Computed values

Task: estimate the r2SCAN with HSE06 band edges result for O on F's site in Y(CN2)F in P21/m (remark: further charges may be stable).
Answer: zero phonon line (electron capture at charge 0) 3.56 eV, relaxation energy (electron capture at charge 0) 1.06 eV, mean phonon energy (electron capture at charge 0) 53 meV, lower bound on the Huang Rhys factor (electron capture at charge 0) 20.1, classical barrier to nonradiative capture (electron capture at charge 0) 1.47 eV and emission peak if radiative (electron capture at charge 0) 2.50 eV

Q: What does r2SCAN with HSE06 band edges give for a vacancy on the Au sublattice in KAuS5 in Ibam (remark: From another starting structure this defect rearranged the whole cell, so a lower form exists, its energies are upper limits, and its levels may be wrong)?
A: The unpaired electrons (charge +1) is 0.00, the unpaired electrons (charge 0) is 1 and the unpaired electrons (charge -1) is 0.00.

Q: What does r2SCAN give for O on N's site next to Ti on Al's site in wurtzite AlN in P63mc?
A: The transition level above valence band (+2/+1) is 2.19 eV, the transition level above valence band (+1/0) is 3.51 eV and the transition level above valence band (0/-1) is 4.61 eV.

Q: What does r2SCAN with HSE06 band edges give for O-site F in SrLaGa3O7 in Cmm2 (Wyckoff 4d, x = 0.15, y = 0, z = 0.81, most favourable chemical potentials for this defect)?
A: The formation energy with Fermi level in mid gap is -0.17 eV.

Q: What does r2SCAN with HSE06 band edges give for Si on B's site in BaHf(BO3)2 in R-3c?
A: The transition level above valence band (+1/0) is 3.70 eV, the transition level below conduction band (+1/0) is 2.89 eV, the transition level above valence band (0/-1) is 4.16 eV and the transition level below conduction band (0/-1) is 2.43 eV.

Q: What does r2SCAN+rVV10 give for a (100)-oriented surface of SnN2Se2 in C2/m (Se-terminated, with N beneath)?
A: The outer atoms move out from slab middle (Se) is 0.36 Å.

Task: estimate the r2SCAN result for a random alloy of Zr0.375Hf0.625O2 in P21/c.
Answer: volume 11.6 Å³ per atom

Q: What does r2SCAN give for a (100)-oriented surface of TiN (titanium mononitride) (TiN-terminated, with TiN beneath)?
A: The tensile surface stress averaged over directions is 4.4 N/m.

Q: What does r2SCAN give for a (001)-oriented surface of MgMnGe in P4/nmm (Mg-terminated, with Ge beneath)?
A: The moment within spheres of topmost atoms (Mn) is 3.61 μB.

Task: estimate the r2SCAN+U result for a (11-1)-oriented surface of Fe2O(SO4)2 in C2/m (terminated by O (out of OS), with O, S (out of OS) and O beneath).
Answer: filled surface states above valence top 0.41 eV, empty surface states below conduction bottom 0.12 eV and tensile surface stress averaged over directions 0.7 N/m

Q: What does r2SCAN with HSE06 band edges give for a H interstitial defect in w-boron nitride in P63mc (in the growth limit that most favours this defect) (remark: further charges may be stable)?
A: The formation energy with Fermi level in mid gap is 5.57 eV.

Q: What does r2SCAN+rVV10 give for the (001) surface of CuSb6O8(SO4)2 in P-1 (ending in O over O and S)?
A: The outer atoms move out from slab middle (O) is 0.01 Å.

Q: What does r2SCAN give for La-site Ge adjacent to a H interstitial defect in A-lanthana (remark: the host may rearrange around Ge_La–H_i(-2))?
A: The metastable transition level above valence band (-1/-2) is 2.12 eV.

Q: What does r2SCAN with HSE06 band edges give for W on Sb's site in Mg2GaSbN4 in Pmn21?
A: The transition level above valence band (+1/0) is 2.61 eV and the transition level below conduction band (+1/0) is 0.03 eV.

Task: estimate the r2SCAN with HSE06 band edges result for As on Sn's site in half-Heusler HfNiSn in F-43m (in the growth that favours it most) (remark: further charges may be stable).
Answer: formation energy with Fermi level in mid gap 0.07 eV

Q: What does HSE06 give for diffusion of interstitial H in ordered Si0.5Ge0.5 in F-43m (ordered zinc-blende, singly positive)?
A: The migration barrier (in all three dimensions) is 0.63 eV.

Task: estimate the HSE06 result for a (001)-oriented surface of Cd4TeSeS2 in I-42m (terminated by half a plane of Cd, with 2 S beneath, from the bulk band edges).
Answer: electron affinity 4.34 eV

Q: What does r2SCAN give for a (100)-oriented surface of anticotunnite lithia (Li-terminated, with Li and 2 O beneath)?
A: The filled surface states above valence top is 0.24 eV and the tensile surface stress averaged over directions is 1.8 N/m.

Task: estimate the DD-RSH-CAM result for a vacancy on the F sublattice in ordered Sr0.5Ca0.5F2 in R-3m (6c position, (x, y, z) = (0, 0, 0.13)).
Answer: transition level above valence band (+1/0) 10.51 eV, transition level below conduction band (+1/0) 2.47 eV, transition level above valence band (0/-1) 11.47 eV and transition level below conduction band (0/-1) 1.51 eV

Task: estimate the r2SCAN with HSE06 band edges result for a Li interstitial defect in Nb2O2(SO4)3 in Pna21.
Answer: emission width at 300 K (hole capture at charge 0) 0.54 eV

Task: estimate the r2SCAN+U result for a (110)-oriented surface of spinel ZFO in Fd-3m (terminated by half a plane of O, with half a plane of Fe, half a plane of O and ZnFeO2 beneath).
Answer: moment within spheres of topmost atoms (Fe) 3.56 μB

Q: What does r2SCAN with HSE06 band edges give for Ta-site Co in Sr2InTaO6 in C2/m?
A: The zero phonon line (electron capture at charge -1) is 3.15 eV, the relaxation energy (electron capture at charge -1) is 0.71 eV, the mean phonon energy (electron capture at charge -1) is 72 meV, the lower bound on the Huang Rhys factor (electron capture at charge -1) is 9.8, the classical barrier to nonradiative capture (electron capture at charge -1) is 2.09 eV and the emission peak if radiative (electron capture at charge -1) is 2.44 eV.

Experiment gives FePt (P4/mmm) a net moment of 1.7 μB/atom.
Task: estimate the r2SCAN result for L10 iron platinum in P4/mmm.
Answer: magnetic moment 1.78 μB per atom

Task: estimate the r2SCAN with HSE06 band edges result for Sr-site La in β-strontium cyanamide (in the growth limit that most favours this defect) (remark: further charges may be stable).
Answer: formation energy with Fermi level in mid gap -0.48 eV

Task: estimate the r2SCAN+rVV10 on a learned potential's paths result for Sb migration by the interstitial mechanism in zinc-blende InSb in F-43m (path: the easiest).
Answer: migration barrier 0.19 eV

Task: estimate the DD-RSH-CAM result for a H interstitial defect in Ca2Pt3O8 in R-3m.
Answer: transition level above valence band (+1/-1) 2.46 eV and transition level below conduction band (+1/-1) 1.71 eV

Q: What does r2SCAN give for Gd and Ge on each other's sites in Gd2GeO5 in P21/c (charge: 0)?
A: The energy to exchange two nearby atoms is 3.40 eV.

Task: estimate the r2SCAN+U result for a random alloy of V0.25Mn0.75O2 in Pnma.
Answer: mean nearest neighbour distances (V–O) 1.92 Å and mean nearest neighbour distances (Mn–O) 1.90 Å

Task: estimate the HSE06 result for interstitial Hf in rutile HfO2 in P42/mnm (remark: further charges may be stable).
Answer: transition level above valence band (+4/+3) 3.89 eV, transition level below conduction band (+4/+3) 1.75 eV, transition level above valence band (+3/+2) 4.00 eV, transition level below conduction band (+3/+2) 1.64 eV, transition level above valence band (+2/+1) 4.74 eV and transition level below conduction band (+2/+1) 0.90 eV

Task: estimate the r2SCAN with HSE06 band edges result for a H interstitial defect in IrSbTe in P213 (in the growth limit that most favours this defect).
Answer: formation energy with Fermi level in mid gap 1.15 eV

Task: estimate the r2SCAN with HSE06 band edges result for Sc on the Bi site in BiScO4 in Cmmm (chemical potentials set by the host's decomposition products).
Answer: formation energy with Fermi level at valence band top (charge +2) 2.76 eV, formation energy with Fermi level at valence band top (charge +1) 3.30 eV, formation energy with Fermi level at valence band top (charge -1) 3.43 eV and formation energy with Fermi level at valence band top (charge -2) 4.54 eV

Task: estimate the r2SCAN with HSE06 band edges result for Cl on O's site in celestine (SrSO4) in Pnma (site 4c at 0.2 0.25 0.54).
Answer: zero phonon line (electron capture at charge 0) 4.18 eV, relaxation energy (electron capture at charge 0) 2.15 eV, mean phonon energy (electron capture at charge 0) 66 meV, lower bound on the Huang Rhys factor (electron capture at charge 0) 32.8, classical barrier to nonradiative capture (electron capture at charge 0) 0.48 eV and emission peak if radiative (electron capture at charge 0) 2.02 eV